DFT results

Calculations on Se (space group P21/c) (-1.5% biaxial strain in the (001) plane, other dimensions held) with rev-vdW-DF2 yield a calculated smallest valence-to-conduction band gap at the same k-point of 0.968 eV. When unstrained Se (β, P21/c) is measured, the band gap is 1.74 eV.
With PET-MAD-S 1.6 (machine-learned potential), we obtain for Ta5NbV2C8 (space group P2/m) a bulk modulus of 248 GPa.
Calculations on Rb₂V₄O₉ (space group P4₂/m) with PBE+U yield a magnetic moment of 0.27 Bohr magnetons per atom.
Calculations on half-Heusler YPtSb (+1% biaxial strain in the (001) plane) with PBE yield a mean atomic volume of 24.4 A^3/atom. As measured, unstrained YPtSb (F-43m) has a volume of 23.05 Å³/atom (diffraction).
Calculations on MnFe2Pt4Ni5 (space group Pmm2) (+1% biaxial strain in the (100) plane) with LDA yield a mean atomic volume of 12.2 A^3/atom.
With PET-OMat-S (machine-learned potential), we obtain for CoFe2Ni (space group Cmmm) an arithmetic mean of the Voigt and Reuss shear moduli of 54.29 GPa, a VRH-averaged elastic modulus E of 145.7 GPa, a Poisson's ratio νH in the Hill approximation of 0.342, a longitudinal wave speed cL in a polycrystal of 5.165 km s⁻¹, a shear sound speed (polycrystalline) of 2.531 km s⁻¹ and a ΘD (elastic) of 377.9 K.
With PBE, we obtain for Re3Mn3In2C2 (space group P-4m2) (remark: not the ground state) a magnetic moment of 0.65 Bohr magnetons per atom.
Calculations on TiNbO₄ (space group I-4m2) (-0.8% biaxial strain in the (001) plane) with PBE yield a lattice parameter along the a axis of 3.894 Å, a unit-cell edge length c of 9.923 Å, a ρ_calc of 4.520 g/cm³, an avg. NN distance rNN of 1.996 Å, a shortest Nb–neighbor distance in the first coordination shell of 1.994 Å and a distance from niobium to the furthest atom in its first coordination sphere of 2.034 Å.
Calculations on a two-dimensional crystal of BiSbGa₂Te₆ with LDA yield a calculated smallest valence-to-conduction band gap at the same k-point of 0.448 eV.
With PBE+D3(BJ), we obtain for 3R-MoS2 (space group R3m) (at 2 GPa) a lattice parameter along the a axis of 3.136 Å, a unit-cell edge length c of 17.52 Å, a ρ_calc of 5.344 g/cm³, an avg. NN distance rNN of 2.392 Å, a shortest Mo–neighbor distance in the first coordination shell of 2.391 Å and a distance from molybdenum to the furthest atom in its first coordination sphere of 2.393 Å. Experiment gives MoS2 (3R, R3m) at ambient pressure a = 3.16, c = 18.33 Å and a density of 5.0098 g/cm³ (single crystal).
Calculations on a two-dimensional crystal of ordered Sn₀.₇₅Ge₀.₂₅S₂ (+3% uniaxial strain along a shortest lattice vector) with PBEsol yield a transverse in-plane strain ε_trans of -0.757 %.
Calculations on TaW3Mo3 (space group Cm) (+0.5% biaxial strain in the (001) plane) with PBE yield a lattice parameter along the a axis of 18.44 Å, a lattice constant b of 4.523 Å, a unit-cell edge length c of 2.753 Å, a ρ_calc of 14.83 g/cm³, an avg. NN distance rNN of 2.740 Å and a shortest Mo–neighbor distance in the first coordination shell of 2.728 Å.
Calculations on Hf₃GeO₈ (space group P-42m) (on the lattice of Hf3ZrO8) with PBE0 yield a calculated band-gap energy of 6.44 eV.
With PBEsol, we obtain for NaYIr₅Ag₅ (space group Cmm2) (at 3 GPa) a mean atomic volume of 17.9 A^3/atom.
With PBE, we obtain for vacancy-ordered double perovskite Cs₂SnCl₆ a mean atomic volume of 34.6 A^3/atom. In experiments on it, the volume is 30.78 Å³/atom (diffraction).
Calculations on ordered In₀.₅Al₀.₅N (space group P3m1) (-3% uniaxial strain along [0001]) with PBEsol (remark: doubtful) yield a total (electronic + ionic) dielectric constant of 10.6.
With PW91, we obtain for L10 FeNi (space group P4/mmm) a mean atomic volume of 11.3 A^3/atom. Experiment gives it a volume of 11.49 Å³/atom (diffraction).
Calculations on ordered Ba₀.₅Sr₀.₅Hf₀.₅Zr₀.₅O₃ (space group P2/m) (at 2 GPa) with r2SCAN yield a mean atomic volume of 14.2 A^3/atom.
Calculations on YScIn₂N₄ (space group Fmmm) with PET-OMat-S (machine-learned potential) yield a shear sound speed (polycrystalline) of 3.703 km s⁻¹ and a ΘD (elastic) of 519.3 K.
With LDA, we obtain for TaMnNiAl (space group F-43m) a mean atomic volume of 12.6 A^3/atom.
Calculations on BaSc2ZrO6 (space group R32) with PBEsol yield a lattice parameter along the a axis of 5.683 Å, a unit-cell edge length c of 14.03 Å, a ρ_calc of 5.261 g/cm³ and an avg. NN distance rNN of 2.061 Å.
With PBE, we obtain for ordered Hf₁.₅Zr₀.₅CN (space group P4mm) an E_f of -1.43 eV atom⁻¹.
With PET-OMAD-S (machine-learned potential), we obtain for Ruddlesden-Popper Sr2TiO4 (space group I4/mmm) a mean atomic volume of 13.4 A^3/atom. In the lab, it shows a volume of 13.58 Å³/atom (diffraction).
Calculations on NbMoS₄ (space group P-6m2) (+1.5% uniaxial strain along [11-20], other dimensions held) with PBE+D3(BJ) yield an avg. NN distance rNN of 2.431 Å, a shortest Nb–neighbor distance in the first coordination shell of 2.449 Å and a distance from niobium to the furthest atom in its first coordination sphere of 2.457 Å.
With rev-vdW-DF2, we obtain for HfSnS3Se (space group P3m1) (-1.2% uniaxial strain along [1-100]) a mean atomic volume of 23.2 A^3/atom.
Calculations on ordered CaHf₀.₅Zr₀.₅O₃ (space group Fm-3m) with AM05 (remark: doubtful: it includes the strain energy of another functional's geometry) yield an E_f of -3.14 eV atom⁻¹.
Calculations on ordered Mn₃Ga₀.₅Al₀.₅ (space group Cmmm) (+0.8% biaxial strain in the (001) plane) with PET-OMat-S (machine-learned potential) yield an energy difference ΔE with respect to the unstrained lattice of 1.006 meV per atom and an average of the two in-plane principal stresses (tension taken as positive) of 1.604 GPa.
Calculations on Sn2O3 (space group Cmcm) (on the lattice of Pb2O3) with HSE06@PBE yield a calculated band-gap energy of 1.89 eV.
Calculations on NbGaP (space group P-62m) with LDA yield a density of electronic states g(E) within roughly 0.2 eV on either side of the Fermi level of 0.509 states/eV per atom.
With rev-vdW-DF2, we obtain for CuGaO2 (space group Cmc21) (-0.8% uniaxial strain along [001]) a mean atomic volume of 11.7 A^3/atom. When unstrained CuGaO2 (R-3m) is measured, the volume is 11.32 Å³/atom (diffraction).
With PBE+U, we obtain for Ba2LaMn4O8 (space group Cmmm) a mean atomic volume of 15.6 A^3/atom.
Calculations on SnSi₁₁ (space group R3) with LDA yield a ρ_calc of 2.870 g/cm³, an avg. NN distance rNN of 2.351 Å, a lattice parameter along the a axis of 6.687 Å, a unit-cell edge length c of 19.16 Å and a ⟨dNN⟩ (Sn site, 4-fold coordination) of 2.531 Å.